First-principles data

Q: What does r²SCAN+U+rVV10 give for Cl3LiV [R-3, No. 148]?
A: The maximum local magnetic moment is 2.48 Bohr magnetons, the magnetic polarization J is 0.00 T and the energy change from FM to the most stable non-FM ordering is -23 meV per magnetic atom.

Q: What does r²SCAN+U give for CrLi2O4V [Imma, No. 74]?
A: The maximum local magnetic moment is 2.41 Bohr magnetons, the magnetic polarization J is 0.17 T and the energy change from FM to the most stable non-FM ordering is -54 meV per magnetic atom.

Q: What does DFT (r2SCAN) give for LiMgPdSn-type CoGaMnNi?
A: The maximum local magnetic moment is 3.38 Bohr magnetons, the magnetic polarization J is 1.25 T, the spin polarization ratio at the Fermi energy (absolute value) is 66 % and the energy change from FM to the most stable non-FM ordering is 134 meV per magnetic atom.
In the lab, CoGaMnNi (F-43m) shows a saturation moment per atom of 1.117 μB (5 K, SQUID magnetometry).

Task: estimate the r²SCAN+rVV10 result for CsMnF4 [P4/mbm] (remark: the magnetic order is undecided).
Answer: maximum local magnetic moment 3.25 Bohr magnetons, magnetic polarization J 0.47 T and energy change from FM to the most stable non-FM ordering 0.1 meV per magnetic atom
Experimentally, CsMnF4 (phase not stated) has an ordered moment of 4.04 μB (for Mn, 2.2 K, neutron powder diffraction).

Q: What does DFT (r2SCAN) give for Co9H [Immm, No. 71]?
A: The maximum local magnetic moment is 1.98 Bohr magnetons, the magnetic polarization J is 1.92 T, the spin polarization ratio at the Fermi energy (absolute value) is 66 % and the energy change from FM to the most stable non-FM ordering is 232 meV per magnetic atom.

Task: estimate the r²SCAN+rVV10 result for rock salt manganese telluride [Fm-3m, No. 225].
Answer: maximum local magnetic moment 4.38 Bohr magnetons, magnetic polarization J 0.00 T and energy change from FM to the most stable non-FM ordering -85 meV per magnetic atom
Measurements on MnTe (NiAs type, P63/mmc) find an ordered moment of 5 μB (for Mn).

Task: estimate the r²SCAN+U result for LiMnO4Si [Cmcm, No. 63].
Answer: maximum local magnetic moment 3.31 Bohr magnetons, magnetic polarization J 0.00 T and energy change from FM to the most stable non-FM ordering -2 meV per magnetic atom

Task: estimate the PBE+U result for ordered FeI0.5Br1.5 [P1, No. 1].
Answer: maximum local magnetic moment 3.60 Bohr magnetons, magnetic polarization J 0.00 T and energy change from FM to the most stable non-FM ordering -4 meV per magnetic atom

Q: What does r²SCAN+U give for Li3Mn2O5 [C2/m, No. 12]?
A: The maximum local magnetic moment is 3.29 Bohr magnetons, the magnetic polarization J is 0.00 T and the energy change from FM to the most stable non-FM ordering is -24 meV per magnetic atom.

Task: estimate the DFT (r2SCAN) result for CdHo6Ir2 [P-6, No. 174] (remark: 4f moments left out; the magnetic order is undecided).
Answer: maximum local magnetic moment 0.03 Bohr magnetons, magnetic polarization J 0.03 T, spin polarization ratio at the Fermi energy (absolute value) 17 % and energy change from FM to the most stable non-FM ordering 2 meV per magnetic atom

Q: What does DFT (r2SCAN) give for B3MnRh6 [P6_3mc, No. 186]?
A: The maximum local magnetic moment is 3.79 Bohr magnetons, the magnetic polarization J is 0.00 T, the spin polarization ratio at the Fermi energy (absolute value) is 0.0 % and the energy change from FM to the most stable non-FM ordering is -14 meV per magnetic atom.

Q: What does r²SCAN+rVV10 give for Br7Mo2Rb [C2, No. 5]?
A: The maximum local magnetic moment is 1.86 Bohr magnetons and the magnetic polarization J is 0.00 T.

Q: What does r²SCAN+rVV10 give for B3Co2Ta3Te [C2/m, No. 12] (remark: the magnetic order is undecided)?
A: The maximum local magnetic moment is 0.66 Bohr magnetons, the magnetic polarization J is 0.00 T, the spin polarization ratio at the Fermi energy (absolute value) is 0.0 % and the energy change from FM to the most stable non-FM ordering is -1 meV per magnetic atom.

Q: What does r²SCAN+U give for Cr2F6Li [Pc, No. 7]?
A: The maximum local magnetic moment is 3.12 Bohr magnetons, the magnetic polarization J is 0.80 T and the energy change from FM to the most stable non-FM ordering is 3 meV per magnetic atom.

Q: What does r²SCAN+rVV10 give for Br2Cl3Mn3S [P1, No. 1]?
A: The maximum local magnetic moment is 4.31 Bohr magnetons, the magnetic polarization J is 0.22 T and the energy change from FM to the most stable non-FM ordering is -13 meV per magnetic atom.

Q: What does r²SCAN+U give for F7V2 [C2/c, No. 15]?
A: The maximum local magnetic moment is 1.52 Bohr magnetons, the magnetic polarization J is 0.00 T and the energy change from FM to the most stable non-FM ordering is -1.2 meV per magnetic atom.